Simulation summary

We ran DFT (PBEsol) on the MgGeN2(11-20) surface in P3m1 (slab thickness = 8.0 Å) and found that its calculated Eg is 0.8 eV. As measured, MgGeN2 (Pna21) has a band gap of 4.28 eV (film, optical transmittance).
When GeHfCl6 in R-3m is calculated with DFT-LDA, the calculated Eg is 2.9 eV.
We ran DFT-LDA on the anti-CdI2-type Ag2F(11-20) surface (slab thickness = 5.9 Å) and found that its calculated Eg is 0.0 eV. Measurements on bulk Ag2F (P-3m1) find a band gap of 0 eV (a metal, no gap).
When the ordered Ga0.5Al0.5As(100) surface in C2 (slab thickness = 8.1 Å) is calculated with DFT-LDA, the calculated Eg is 1.1 eV.
We ran PBE+D4 on Ga3Al2P5 in Cm and found that its calculated Eg is 1.6 eV.
We ran PBE+D3 on HP3-SiS2 and found that its calculated Eg is 3.3 eV.
When spinel In2ZnO4 is calculated with HSE06@PBE, the calculated Eg is 2.9 eV.
We ran r2SCAN meta-GGA on the rock-salt MgTe(001) surface (slab thickness = 17.9 Å) and found that its calculated Eg is 1.1 eV. When bulk MgTe (phase not stated) is measured, the band gap is 3.6 eV.
When rutile-type ZrO2 is calculated with HSE06 hybrid DFT, the calculated Eg is 5.3 eV. Measurements on ZrO2 (phase not stated) find a band gap of 5.8 eV (indirect).
When the ordered Cd0.5Hg0.5Te(11-20) surface in P3m1 (slab thickness = 6.9 Å) is calculated with HSE06 hybrid DFT, the calculated Eg is 2.1 eV.
We ran DFT (PBE) on the orthorhombic MgSiN2(010) surface in Pna21 (slab thickness = 9.7 Å) and found that its calculated Eg is 2.9 eV. In the lab, bulk MgSiN2 (Pna21) shows a band gap of 5.6 eV (X-ray emission and absorption).
When a thin film exposing the (010) face of SnCd2O4 (approximately 10 Å thick) is calculated with GLLB-SC, the calculated Eg is 2.2 eV.
We ran HSE06@PBE on ordered Ga0.6Al0.4As0.8P0.2 in Cm and found that its calculated Eg is 2.0 eV.
We ran DFT (PBEsol) on the B2 SiCo(110) surface (slab thickness = 5.9 Å) and found that its calculated Eg is 0.0 eV.
We ran PBE+D3 on the (101) surface of LiCuS in P42/mmc (12.7 Å film) and found that its calculated Eg is 1.2 eV. In the lab, LiCuS (phase not stated) shows an optical gap of 2.0 eV (assuming indirect transition, sputtered film, optical transmission and reflection).
When an isolated sheet of α-MoCl3 (1L) is calculated with DFT-LDA (remark: doubtful: the gap is so narrow that the bands may be crossed or inverted), the calculated Eg is 0.0 eV.